1. BaCaScTaO6 (F-43m): G0W0+BSE Eb (lowest direct exciton) 0.470 eV, refractive index n at 589 nm with electron-hole interaction 2.150
2. L12 Ni₃Cr, +1% strain applied along the [001] axis: PBEsol net spin moment 0.5 μB/atom
3. AuCuF6 (R-3): PBEsol+DMFT max. long-lived d moment (PM state) 0.354 Bohr magnetons, instantaneous d-shell moment (maximum over sites) 0.983 Bohr magnetons
4. NiLaBN (P4/nmm): r2SCAN elastic modulus C33 188.2 GPa, elastic modulus C44 73.45 GPa, VRH Poisson's ratio 0.328, longitudinal sound velocity vl (polycrystalline) 5.805 km/s, aggregate shear-wave velocity VS 2.934 km/s, ΘD (elastic) 417.0 K [observed: Debye temperature 412 K (polycrystal, calorimetric, heat capacity)]
5. V5NbC2N4 (Amm2): PBEsol average volume per atom 9 Å3/atom
6. TaMgN₂ (R3̄m): HSE06 average volume per atom 10 Å3/atom
7. scheelite-type WCaO₄, -3% strain applied along the [001] axis: OFR2 average volume per atom 13 Å3/atom [observed: unstrained WCaO4 (I41/a): volume 13.03 Å³/atom (diffraction)]
8. SnS₂ (Pnnm), in the unit cell of PbS₂: mBJ calculated direct band gap 1.171 eV [observed: unstrained SnS2 (CdI2 type (C6), P-3m1): smallest direct gap 2.88 eV (direct transition, optical absorption)]